{"formula": "Cs1 K2 S2 Tl1", "sg": "Pmn2₁, #31", "xc": "optB88-vdW", "remark": "doubtful: the cell and its end members may not have kept one structure", "ΔE_mix vs. Pnma CsKS and Pnma TlKS [meV atom⁻¹]": 0.730}
{"formula": "(110)-oriented Cu1 La1 Mg1 Zn1 surface", "sg": "F4̄3m, #216", "case": "9.7 Å film", "xc": "r2SCAN", "density of states N(E) averaged over approximately E_F ± 0.2 eV [states/eV per atom]": 0.557}
{"formula": "CsK2At3", "sg": "P-3m1", "case": "(10-10) surface, 18.1 Å film", "xc": "SCAN+rVV10", "remark": "doubtful: it includes the strain energy of another functional's geometry", "specific surface energy [J m-2]": 0.29}
{"formula": "Cd2SeS", "sg": "P3m1", "xc": "r2SCAN", "m_e* [mₑ]": 0.12}
{"formula": "Cu2ZnGeSe4", "sg": "Fmm2", "xc": "r2SCAN", "cell volume per atom [A^3/atom]": 21.8, "experiment": "Cu2ZnGeSe4 (I-42m): volume = 21.73 Å³/atom (diffraction)"}
{"formula": "Al4 Co1 Ir1 Ni2", "sg": "I4mm, #107", "case": "neutral vacant Ni site (Va_Ni) (14-fold site), 32-atom cell, from the pure elements", "xc": "mBEEF", "remark": "doubtful: it includes the strain energy of another functional's geometry", "formation enthalpy [eV]": 0.72}
{"formula": "Co5 Mo1 Si4", "sg": "P4/mmm, #123", "xc": "PBEsol", "unit-cell parameter a [Å]": 2.676, "c [Å]": 15.08, "mass density [g/cc]": 7.730, "average nearest-neighbor distance [Å]": 2.379, "average nearest-neighbor distance around Mo (CN = 12) [Å]": 2.667}
{"formula": "(110)-oriented Co2 Cu2 Ni1 surface", "sg": "I4mm, #107", "case": "6.9 Å film", "xc": "HISS", "work function [eV]": 4.08}